At the r2SCAN level, Sn3PbS4 (Pm-3m, cubic) (remark: doubtful: the cell and its end members may not have kept one structure) shows an enthalpy of mixing ΔH_mix from the Fm-3m end members PbS and SnS of 6.619 meV atom⁻¹. According to GLLB-SC, germanium diiodide (R-3m, rhombohedral) has a computed E_g of 3.07 eV. As measured, GeI2 (P-3m1) has a band gap of 2.59 eV (optical measurement). At the LDA level, the (10-10) surface of BaMg2 (P63/mmc) (5.6 Å film) shows a γ_surf of 0.56 J/m². According to PBEsol, the Hf2N2O (001) surface (C2/c, monoclinic) (film thickness 7.2 Å) has a computed direct gap E_g,dir of 3.051 eV. At the PBEsol level, Ti4C3N (R-3m, rhombohedral) shows a cell parameter a of 3.022 angstrom, a c-axis length of 29.57 angstrom, a D_calc of 5.145 g cm⁻³, a mean distance to the closest neighbouring atom of 2.121 angstrom and a closest atom–atom distance of 2.107 angstrom. According to WC, the rock-salt yttrium nitride (001) surface (Fm-3m, cubic) (film thickness 14.7 Å) (remark: doubtful: it includes the strain energy of another functional's geometry) has a γ_surf of 1.14 J/m². At the GFN1-xTB (tight binding) level, Si3CGe2 (I-4m2, tetragonal) shows a DOS within ~0.4 eV of E_F of 0.077 states/eV per atom. According to HSE06, an ultrathin sheet of BiSbS3 (R3m, rhombohedral) (2-layer-thick film) (remark: doubtful) has an E_vac − E_CBM of 5.04 eV. At the r2SCAN+D4 level, the (11-20) surface of CuPt-ordered InGaAs2 (R3m) (6.2 Å film) shows a valence band maximum below the vacuum level of 5.20 eV. At the PBEsol level, a neutral missing Pd atom in potassium tetrachloropalladate(II) (P4/mmm, tetragonal) (+0.75% biaxial strain in the (001) plane, 28-atom supercell) shows a net spin magnetic moment per cell of 2 μB and a highest spin moment of any atom of 0.242 μB. According to PW91, the cupric oxide (101) surface (P42/mmc, tetragonal) (film thickness 12.8 Å) (remark: doubtful: it includes the strain energy of another functional's geometry) has a γ_surf of 0.82 J/m². According to r2SCAN, P at the Ge position (3-fold site) in SnSi2CGe2 (P3m1, trigonal) ((0001) biaxial strain ε_∥ = -2% (ordered-cell indexing), 1 of 8 sublattice sites) has a ΔE_sub of 0.12 eV. According to LDA, ordered W0.5Mo0.5N (P3m1, trigonal) has a DOS within ~0.4 eV of E_F of 0.371 states/eV per atom. At the revPBE level, Sr3CdFe2O6 (C2/m, monoclinic) shows a DOS within ~0.4 eV of E_F of 0.309 states/eV per atom, a spin polarisation of the electronic states near the Fermi level of -52.81 % and a highest spin moment of any atom of 2.806 μB. At the PBEsol level, VS2 (P-3m1) shows a DOS within ~0.2 eV of E_F of 0.682 states/eV per atom and an average v_F of 3.449 10⁵ m/s. At the EAM (force field) level, the rhenium (0001) surface (P63/mmc, hexagonal) (film thickness 6.7 Å) shows a γ_surf of 2.25 J/m². According to PBE+D3(BJ), Se at the N position (site 2 of 4) in In5GaN6 (Pmm2, orthorhombic) (1 out of 12) has a computed HOMO-LUMO gap of 0.000 eV. At the PET-OMat-S (machine-learned potential) level, the tin monosulfide (010) surface (Pnma, orthorhombic) (film thickness 8.0 Å) shows a γ_surf of 0.29 J/m². At the vdW-DF-C09 level, RuCo4 (C2/m, monoclinic) shows a computed E_g of 0.00 eV. At the PBEsol level, rock-salt yttrium antimonide (Fm-3m, cubic) shows a cell parameter a of 6.118 angstrom, a D_calc of 6.110 g cm⁻³, a mean distance to the closest neighbouring atom of 3.059 angstrom and a closest atom–atom distance of 3.059 angstrom. When YSb (Fm-3m) is measured, a = 6.165 Å (diffraction) and the density is 5.97 g/cm³ (298 K). At the LDA level, a sheet of Bi2Te3 (R-3m) (1 layer) shows a computed E_g of 0.95 eV. When Bi2Te3 (R-3m) is measured, the band gap is 0.1 eV (film, 2 layers, Scanning tunnelling spectroscopy). According to PET-OMat-S (machine-learned potential), the diamond cubic silicon (001) surface (12.3 Å thick hydrogen-passivated film) has a surface energy γ relative to the bulk crystal and gas-phase H2 of 0.384 J/m². According to PBE, a neutral missing Hf atom (site 2 of 2) in Hf2CuAl3 (Cm, monoclinic) (vs. pure elements, 36 atoms/cell) (remark: doubtful: it includes the strain energy of another functional's geometry) has an energy of formation of 2.66 eV. According to PET-OMAD-S (machine-learned potential), InAlP2 (P3m1) has an atomic volume of 22.8 Å³ per atom. At the MACE-MPA-0 (machine-learned potential) level, scandium tantalate (I-4m2, tetragonal) shows an E_f of -3.37 eV/atom. At the PBE+D3(BJ) level, NbWMo2Se8 (P3m1, trigonal) shows a DOS within ~0.4 eV of E_F of 0.218 states/eV per atom. At the r2SCAN level, LaYCl6 (P-6) shows a computed E_g of 4.59 eV. According to vdW-DF2, the (100) surface of vanadium dioxide(R) (film thickness 4.5 Å) has a DOS within ~0.2 eV of E_F of 0.376 states/eV per atom, a spin polarisation of the electronic states near the Fermi level of 99.65 % and a highest spin moment of any atom of 1.033 μB. According to rev-vdW-DF2, a neutral C interstitial defect in R8 germanium (supercell size: 32 atoms) has a DOS within ~0.4 eV of E_F of 0.206 states/eV per atom. At the PBE level, the (010) surface of NbMo (Cmmm) (18.2 Å film) shows a WF of 4.14 eV. According to RPBE, neutral antisite Ti on the Si sublattice in titanium orthosilicate (Cmmm, orthorhombic) (vs. pure elements, 24 atoms/cell) (remark: doubtful: it includes the strain energy of another functional's geometry) has an energy of formation of -0.76 eV. At the WC level, Cu3RhCo2Al6 (Cmmm, orthorhombic) (remark: doubtful) shows a highest spin moment of any atom of 0.002 μB.